{"formula": "Sc3GaO", "sg": "C2/c", "xc": "r²SCAN", "DOS within ~0.2 eV of EF [states/eV per atom]": 0.420, "ΔE relative to Pm-3m [meV atom⁻¹]": 86.99}
{"formula": "AuCu2In2", "sg": "I4mm", "xc": "PET-OMat-S (machine-learned potential)", "volume per atom [A^3/atom]": 18.4}
{"formula": "SnS", "sg": "P21/m", "xc": "optB88-vdW", "mh* (harmonic average over directions) [mₑ]": 0.160, "experimental value": "SnS (orthorhombic, Pnma): hole mass = 0.95 m_e (density-of-states)"}
{"formula": "ordered Mg0.5Cd0.5Se", "sg": "C2/m", "case": "on the lattice of MgPbSe2", "xc": "MS0", "calculated lowest direct bandgap [eV]": 0.748}
{"formula": "IrCoZn6", "sg": "Pmm2", "xc": "MACE-MPA-0 (machine-learned potential)", "volume per atom [A^3/atom]": 13.6}
{"formula": "AgCu2S2O10", "sg": "C2/m", "case": "at 7.5 GPa", "xc": "r²SCAN", "relative volume change [%]": -10.91}
{"formula": "C2Cl4N3P", "sg": "Cmcm", "xc": "HSE06+D3", "a [Å]": 7.291, "lattice constant b [Å]": 12.87, "length of lattice vector c [Å]": 8.765, "crystallographic density Dx [g/cm³]": 1.929, "mean NN distance [Å]": 1.553, "shortest P nearest-neighbour distance [Å]": 1.608}
{"formula": "YRuAu", "sg": "Imma", "xc": "PET-OMat-S (machine-learned potential)", "bulk modulus K [GPa]": 130}
{"formula": "ordered Ge1.5Si1.5C", "sg": "Pm", "case": "+1.5% biaxial strain in the (001) plane, other dimensions held", "xc": "PET-MAD-S 1.6 (machine-learned potential)", "strain energy Es [meV atom⁻¹]": 6.153, "mean in-plane stress σ∥ (positive = tensile) [GPa]": 3.921}
{"formula": "Re3Si", "sg": "Fm-3m", "xc": "r²SCAN", "bulk modulus K [GPa]": 337}
{"formula": "MgSc2Se2Te2", "sg": "C2", "xc": "PBEsol", "remark": "without LO-TO splitting", "maximum zone-center phonon frequency (no LO-TO splitting) [cm^-1]": 284}
{"formula": "RbKHgTe", "sg": "F-43m", "xc": "PBEsol", "volume per atom [A^3/atom]": 35.9}
{"formula": "CaPt2GaPb", "sg": "P4/nmm", "case": "-0.8% biaxial strain in the (001) plane", "xc": "v2-sregTM", "DOS within ~0.2 eV of EF [states/eV per atom]": 0.484}
{"formula": "KBaP", "sg": "F-43m", "xc": "r²SCAN", "bulk modulus K [GPa]": 26}
{"formula": "Kr", "sg": "Fm-3m", "xc": "HSE06+D3", "volume per atom [A^3/atom]": 55.9}
{"formula": "Co7AgNi2", "sg": "P3m1", "xc": "MACE-MPA-0 (machine-learned potential)", "C44 [GPa]": 55.77, "νH": 0.309, "polycrystalline longitudinal sound velocity [km s⁻¹]": 5.500, "shear sound speed (polycrystalline) [km s⁻¹]": 2.890, "ΘD (elastic) [K]": 424.1}
{"formula": "SbS2", "sg": "C2/m", "xc": "HSE06+D3", "a [Å]": 12.32, "lattice constant b [Å]": 3.890, "length of lattice vector c [Å]": 7.015, "crystallographic density Dx [g/cm³]": 3.952, "mean NN distance [Å]": 2.305, "β angle of the conventional unit cell [°]": 111.7}
{"formula": "calcium indate", "sg": "I4/mmm", "xc": "DSH", "calculated lowest direct bandgap [eV]": 2.993, "experimental value": "CaIn2O4 (Pnma): band gap = 3.2 eV (powder, approximate, RuO2-loaded photocatalyst)"}
{"formula": "Zn5CdSiO8", "sg": "Immm", "xc": "r2SCAN+D3(BJ)", "remark": "doubtful: it includes the strain energy of another functional's geometry", "formation energy [eV/atom]": -1.78}
{"formula": "RbKZnTe", "sg": "F-43m", "xc": "MS-B86bl", "volume per atom [A^3/atom]": 40.9}
{"formula": "CuCd2AlTe4", "sg": "I-42m", "xc": "GAM", "ΘD (elastic) [K]": 182.6}
{"formula": "CeReIn5", "sg": "P4/mmm", "xc": "PBEsol", "formation energy [eV/atom]": -0.07}
{"formula": "TiPt2S2Se4", "sg": "P3m1", "case": "at 1.5 GPa", "xc": "rVV10", "DOS within ~0.2 eV of EF [states/eV per atom]": 0.329}
{"formula": "TaPt3", "sg": "Fm-3m", "xc": "HSE06", "volume per atom [A^3/atom]": 15.8, "experimental value": "TaPt3 (Pmmn): volume = 15.39 Å³/atom (diffraction)"}
{"formula": "RuPt2CoGe2", "sg": "P-6m2", "xc": "MACE-MPA-0 (machine-learned potential)", "softest optical mode frequency at q = 0 (negative if unstable) [cm^-1]": 49.33}
{"formula": "BaMoSe3", "sg": "P63/mmc", "case": "at 4 GPa", "xc": "MS1", "calculated electronic band gap [eV]": 0.00}
{"formula": "L10 titanium aluminide", "case": "+4.5% shear strain between [110] and [001]", "xc": "LDA", "DOS within ~0.2 eV of EF [states/eV per atom]": 0.922, "⟨vF⟩ [10⁵ m/s]": 3.639, "strain energy Es [meV atom⁻¹]": 12.15, "σ_shear [GPa]": 5.628}
{"formula": "TaNiGa", "sg": "P-62m", "xc": "SevenNet-l3i5 (machine-learned potential)", "remark": "doubtful: it relaxed to a cell whose proportions differ from the given one's by over 8%; without LO-TO splitting", "maximum zone-center phonon frequency (no LO-TO splitting) [cm^-1]": 259}
{"formula": "Ni3In2", "sg": "P-3m1", "case": "on the lattice of Au3In2", "xc": "PBEsol", "total magnetic moment per atom [Bohr magnetons per atom]": 0.11}
{"formula": "Cr2Ga2Se5", "sg": "P-3m1", "xc": "rVV10", "total magnetic moment per atom [Bohr magnetons per atom]": 0.85}
{"formula": "YTaBi2O8", "sg": "Imm2", "xc": "PBEsol", "me* [mₑ]": 0.64}
{"formula": "MgCoZn4O6", "sg": "P3", "xc": "LDA", "total magnetic moment per atom [Bohr magnetons per atom]": 0.25}